Computed values

At the r2SCAN+U level, CuO (Pm-3m) shows a maximum local magnetic moment of 0.51 Bohr magnetons, a magnetisation μ_0M of 0.00 T, an unsigned degree of spin polarisation at E_F of 0.00 % and a magnetic energy difference ΔE = E_other − E_FM (lowest-energy other order) of -107 meV per magnetic atom. Experiment gives CuO (C2/c) an ordered moment of 0.65 μB (for Cu).

According to DFT-r2SCAN, ZrNbAl6 (P4/mmm) has a mean atomic volume of 16.6 Å^3/atom.

At the DFT-r2SCAN level, Fr2GeO3 (C2/m) shows a B_0 of 29 GPa.

At the DFT-r2SCAN level, TiAuIn (F-43m) shows a B_0 of 118 GPa.

According to HSE06 with spin-orbit coupling where it matters, over all directions, Ag3HgVO4 (P1) (carriers: electrons) has an electron band mass of 0.57 mₑ.

According to DFT-r2SCAN, ZnPtO2 (P42/mmc) (temperature: 300) has a lattice thermal conductivity along the c axis at 300 K (BTE, r2SCAN) of 14.50 W/(m K).

According to Meep, on r2SCAN with the gap of HSE06, Ga11Ti2V11O48 (P1) has a wire-grid PER at 193 nm of 63.7 dB and a wire-grid transmittance T at λ = 193 nm of 28 %.

According to DFT-PBEsol, ScMg9N2 (R3m) has a magnetic moment of 0.00 Bohr magnetons per atom.

At the r2SCAN+rVV10 level, Ta2AsTe (P-6m2) shows a magnetic moment of 0.00 Bohr magnetons per atom.

According to DFT-r2SCAN, copper(I) telluride (C2/m) has a magnetic moment of 0.00 Bohr magnetons per atom.

According to DFT-r2SCAN, Fe2Ga (Cmmm) has a mean atomic volume of 12.5 Å^3/atom.

According to DFT-PBEsol, Ca8Pd (Fm-3m) has a ΔE_f of -0.16 eV per atom.

According to DFT-HSE06, aluminum titanate (P-1) has a calculated energy band gap of 5.20 eV.

According to DFT-r2SCAN, Ti7Ta5C9 (Cm) has a ΔE_f of -0.89 eV per atom.

According to HSE06, on the structure from r2SCAN+rVV10, of the electrons alone, at long wavelengths, boron bismuthide (P63mc) has a birefringence at the HSE06 level of 0.127 and a HSE06 refractive index of 3.667.

According to DFT-HSE06, Al2Mo3O8 (P63mc) has a calculated energy band gap of 1.12 eV.

According to DFT-r2SCAN, La2Y (I4/mmm) (spin-orbit: if heavy) has a logarithmic moment ω_log of the Eliashberg spectral function at the r2SCAN level, after any spin-orbit correction of 5.4 meV, an intrinsic London penetration depth from r²SCAN, with any correction for spin-orbit coupling of 97 nm, an intrinsic coherence length ξ_0 (r²SCAN, SOC-corrected where applicable) of 7 nm, a superconducting gap variation across the Fermi surface (r2SCAN, SOC-corrected where applicable) of 36 % and a λ⟨ω²⟩ (r2SCAN, with any SOC correction) of 104 meV².

According to DFT-r2SCAN, TiNb2C3 (I41/amd) has a magnetic moment of 0.00 Bohr magnetons per atom.

At the DFT-HSE06 level, cubic antiperovskite Li3SeF shows a magnetic moment of 0.00 Bohr magnetons per atom.

According to r2SCAN+rVV10, SnSb2Te4 (P2/m) has a mean atomic volume of 33.4 Å^3/atom. In the lab, SnSb2Te4 (R-3m) shows a volume of 31.94 Å³/atom (diffraction).

At the r2SCAN+rVV10 level, ZnBe3Te4 (I-42m) shows a ΔE_f of -0.47 eV per atom.

According to DFT-PBEsol, CaHfZrN3 (C2/m) has a magnetic moment of 0.00 Bohr magnetons per atom.

According to DFT-r2SCAN, the ordered Ge0.25Si0.75(121) surface (Pna21) (remark: may be polar) has a specific surface energy of 1.40 J m-2.

According to DFT-r2SCAN, the NaRuO2(111) surface (C2/m) has a VBM depth below vacuum of 2.96 eV.

According to DFT-r2SCAN, Mn2TaGa (Fm-3m) has a mean atomic volume of 14.6 Å^3/atom.

At the a learned potential, harmonic, on a structure that the potential relaxed and DFT didn't level, MoON (I41md) shows a lowest zone-center optical phonon frequency (MLIP, imaginary shown as negative) of 148 cm⁻¹, a ML-potential frequency of the top Gamma-point phonon excluding the LO shift of 725 cm⁻¹, a lowest cell-doubling zone-boundary phonon frequency (MLIP, imaginary modes shown as negative) of 68 cm⁻¹, a largest imaginary phonon frequency from a machine-learning potential (given as negative, 0 if none) of 0 cm⁻¹, a maximum phonon frequency (machine-learning potential) of 770 cm⁻¹ and an average vibrational frequency calculated with a machine-learned force field of 394 cm⁻¹.

At the DFT-r2SCAN level, CaVO2 (R-3m) shows a B_0 of 151 GPa.

At the DFT-r2SCAN level, ordered Ga0.8Al0.2 (R-3) shows a mean atomic volume of 19.0 Å^3/atom.

According to DFT-PBEsol, Ra4PdPt4Cd (C2/m) has a magnetic moment of 0.00 Bohr magnetons per atom.

According to r2SCAN+U, Ni2(TeO3)F2 (Pnma) (temperature: 300) has a Γ_4ph/Γ_total of heat-carrying phonons at 300 K (r2SCAN+U, BTE) of 3.7 % and a mean free path at which the normalized cumulative κ_ph reaches 0.5 at 300 K in r²SCAN+U BTE calculations of 35.0 nm.

According to DFT-r2SCAN, Zr3AlC (Cmcm) has a modulus of rigidity (G) of 94 GPa and a Young's modulus (Y) of 229 GPa.

According to rev-vdW-DF2, orthorhombic palladium disulfide has a mean atomic volume of 19.1 Å^3/atom. Measurements on it find a volume of 18.99 Å³/atom (diffraction).